- Y9Al3S2O [P-3m1]: vdW-DF2 volume 26.3 Å³/atom
- AgCl [P42/mnm]: PBEsol volume 26.6 Å³/atom [experiment: AgCl (Fm-3m): volume 21.33 Å³/atom (diffraction)]